Computed values

RbAgCaH4 (I4mm)
functional: evGW0@r²SCAN
calculated min. direct gap: 4.009 eV

2H-SiC, +3.6% shear strain between [11-20] and [1-100]
functional: r²SCAN
calculated min. direct gap: 4.340 eV
lab value: unstrained SiC (3C, F-43m): smallest direct gap = 6.0 eV (298 K)

MgAu2SnSe3Te (Cm)
functional: sX-LDA
calculated min. direct gap: 0.228 eV

AlBAs2 (R3m)
functional: CAM-B3LYP
calculated min. direct gap: 4.508 eV

Ca₂AuN (R-3m, no. 166), on the lattice of Ba2AuN
functional: PBEsol
calculated min. direct gap: 0.612 eV

Ga2Al2P3Sb (Amm2)
functional: HSE06
calculated min. direct gap: 0.917 eV

LuInN2 (I41/amd)
functional: r²SCAN
calculated min. direct gap: 1.550 eV

Na₃Ag₂AuF₆ (C2/m, no. 12), -0.8% biaxial strain in the (001) plane
functional: r²SCAN+D3(BJ)-ATM
calculated min. direct gap: 2.376 eV

In2Ga3AlSb6 (Pmm2)
functional: HSE06
calculated min. direct gap: 0.601 eV

InGa₃P₂Sb₂ (R3m, no. 160)
functional: HISS+SOC
remark: doubtful: the gap is so narrow that the bands may be crossed or inverted
calculated min. direct gap: 0.077 eV

CaZn₂Se₃ (P3m1, no. 156)
functional: optB86b-vdW
calculated min. direct gap: 1.282 eV

SrZnF₄ (I4₁/a, no. 88)
functional: HISS
calculated min. direct gap: 8.688 eV

RbIrS₂ (P-3m1, no. 164), on the lattice of KIrS2
functional: DD-r²SCANH
calculated min. direct gap: 2.613 eV

CuNbO₃ (C2/m, no. 12), +2.4% biaxial strain in the (001) plane
functional: HSE06
calculated min. direct gap: 2.144 eV
lab value: unstrained CuNbO3 (C2/m): smallest direct gap = 2.09 eV (powder, diffuse reflectance)

chalcopyrite CdGeAs₂
functional: HSE06
calculated min. direct gap: 0.429 eV
lab value: band gap = 0.53 eV (0 K)

LaInTe2 (R3m), +1% uniaxial strain along [11-20]
functional: HSE06
calculated min. direct gap: 2.011 eV

CaGaPO (P3m1, no. 156)
functional: TASK
calculated min. direct gap: 3.869 eV

BN (P-6m2, no. 187), +1.5% uniaxial strain along [0001], other dimensions held
functional: HSE06
calculated min. direct gap: 5.858 eV
lab value: BN (hexagonal (h-BN), P63/mmc): smallest direct gap = 6.45 eV (film, doped, 300 K, photocurrent excitation spectroscopy)

Ba₂SrHf₂O₇ (I4/mmm, no. 139)
functional: HSE06
calculated min. direct gap: 5.335 eV

In₃AlP₃As (Cm, no. 8)
functional: r²SCAN
calculated min. direct gap: 1.210 eV

ordered Ba₀.₈Sr₀.₂Te (R-3m, no. 166)
functional: optB88-vdW
calculated min. direct gap: 2.047 eV

Sr₂ZnAsBi (P2₁/m, no. 11), on the lattice of Sr2ZnPBi
functional: PBEsol
remark: doubtful: the gap is so narrow that the bands may be crossed or inverted
calculated min. direct gap: 0.122 eV

HgZnSSe (R3m, no. 160)
functional: HSE06
calculated min. direct gap: 0.683 eV

Ce₂N₂Se (P-3m1, no. 164), -2% biaxial strain in the (0001) plane
functional: DD-r²SCANH
calculated min. direct gap: 1.763 eV

CuAu-ordered Ga₀.₅Al₀.₅N, +3.38% shear strain between [100] and [001]
functional: HSEsol
calculated min. direct gap: 4.054 eV

BeS (P4₂/mnm, no. 136)
functional: HSE06
calculated min. direct gap: 4.972 eV

ordered Ga₀.₃₇₅Al₀.₆₂₅N (P3m1, no. 156)
functional: GLLB-SC
calculated min. direct gap: 4.813 eV

Ag₂Bi₂S₃Se (C2, no. 5)
functional: GW (G0W0@HSE06)
calculated min. direct gap: 1.244 eV

Ca₂SF₂ (P-3m1, no. 164), +4.5% shear strain between [0001] and [1-100]
functional: HSEsol
calculated min. direct gap: 4.633 eV
strain energy: 5.532 meV/atom
stress in shear: 2.319 GPa

MgBi₄O₈ (P-1, no. 2)
functional: evGW0@r²SCAN
calculated min. direct gap: 2.379 eV

ScAl₂N₃ (I-4m2, no. 119), +1% uniaxial strain along [001]
functional: PBEsol
calculated min. direct gap: 2.370 eV

CsBiS₂ (R3m, no. 160), on the lattice of TlBiS2
functional: HSE06
calculated min. direct gap: 2.060 eV
lab value: unstrained CsBiS2 (β, CsSbS2 type, P21/c): band gap = 1.43 eV